| crystal | symmetry | measured | method | elastic constant C33 [GPa] | elastic constant C44 [GPa] | elastic constant C66 [GPa] |
|---|---|---|---|---|---|---|
| L12 scandium trialuminide | Pm-3m, #221 | - | SCAN | 195 | 73.2 | 73.2 |
| perovskite potassium nickel trifluoride | - | - | PBE0 | 154 | 38.1 | 38.1 |
| layered perovskite Sr2RuO4 | I4/mmm | C33 257.2 GPa (tetragonal layered perovskite, single crystal, 4 K, resonant ultrasound spectroscopy), C44 69.5 GPa (tetragonal layered perovskite, single crystal, 4 K, resonant ultrasound spectroscopy), C66 65.5 GPa (tetragonal layered perovskite, single crystal, 4 K, resonant ultrasound spectroscopy) | LAK | 243 | 66.5 | 57.1 |
| cadmium silicon phosphide | I-42d, #122 | - | rVV10 | 99.1 | 52.7 | 48.9 |
| diamond-cubic Ge | Fd-3m | C44 67.1 GPa (single crystal, 298 K) | revPBE+D3 | 111 | 61.4 | 61.4 |
| NaMnF3 | Pnma | - | hybrid DFT (HSE06) | 95.5 | 23.1 | 27.1 |
| ilmenite magnesium titanate | - | - | hybrid DFT (HSE06) | 287 | 83.7 | 102 |
| orthorhombic CsPbBr3 | Pnma | - | BLYP | 20.3 | 4.9 | 5.8 |
| AlSb | F-43m | C44 41.55 GPa (sphalerite, 300 K, ultrasonic wave propagation) | vdW-DF-cx | 80.4 | 37.5 | 37.5 |
| spinel zinc gallate | - | - | revTPSS | 248 | 104 | 104 |
| δ-molybdenum mononitride | P6_3mc, #186 | - | r2SCAN+D3 | 774 | 266 | 155 |
| wulfenite (PbMoO4) | I41/a | C33 91.7 GPa (experiment of Coquin 1971), C44 26.7 GPa (experiment of Coquin 1971), C66 33.7 GPa (experiment of Coquin 1971) | optB86b-vdW | 95.4 | 27.0 | 40.6 |
| LiH | Fm-3m | C44 46.37 GPa (B1, single crystal, 298 K) | vdW-DF2 | 66.2 | 52.9 | 52.9 |
| zinc-blende AlAs | F-43m | C44 57.2 GPa (zinc blende, 300 K) | rVV10 | 101 | 51.2 | 51.2 |
| Be2SiO4 | R-3 | C33 391 GPa, C44 91.4 GPa (phenacite, single crystal, 298 K) | vdW-DF2 | 370 | 87.8 | 91.6 |
| Cr3Si-type trimolybdenum silicide | - | C44 130 GPa (single crystal, nanoindentation) | r2SCAN+rVV10 | 509 | 123 | 123 |
| zircon-type cerium vanadate | - | - | RPBE | 245 | 36.4 | 11.7 |
| cubic Laves phase ZrFe2 | - | - | DFT (PBE) | 227 | 84.1 | 84.1 |
| C15 TaV2 | Fd-3m, #227 | - | BEEF-vdW | 260 | 31.6 | 31.6 |
| yttrium nickel borocarbide | I4/mmm, #139 | C33 261 GPa (300 K, ultrasound), C44 64.4 GPa (single crystal, 300 K, resonant ultrasound spectroscopy), C66 142 GPa (single crystal, 300 K, resonant ultrasound spectroscopy) | revPBE+D3 | 287 | 64.4 | 146 |
| bismuth copper oxyselenide | P4/nmm, #129 | - | vdW-DF-cx | 99.0 | 34.0 | 45.9 |
| A-lanthana | - | - | r2SCAN+D4 | 135 | 65.9 | 43.3 |
| NZP-type RbTi2(PO4)3 | - | - | vdW-DF2 | 211 | 74.8 | 47.2 |
| jadarite (NaLiHSiB3O8) | - | - | DFT-LDA | 136 | 40.6 | 34.2 |